First-principles data

PBE gives body-centered cubic palladium a mean atomic volume of 15.4 A^3/atom. Experiment gives Pd (Fm-3m) a volume of 14.71 Å³/atom (diffraction).
PET-OMat-S (machine-learned potential) gives trigonal tellurium (space group P3₁21) (+1% biaxial strain in the (0001) plane) a mean atomic volume of 35.5 A^3/atom. As measured, unstrained Te (P3121) has a volume of 34.00 Å³/atom (diffraction).
r2SCAN gives Si₂GeSn (space group P3m1) (-4.5% biaxial strain in the (0001) plane) an average DOS within approximately ±0.2 eV of the Fermi level of 0.266 states/eV per atom, an E_strained − E_unstrained of 40.40 meV per atom and an average in-plane stress (tensile positive) of -6.425 GPa.
r2SCAN predicts that PdAuSn8 (space group C222) has a mean atomic volume of 24.8 A^3/atom.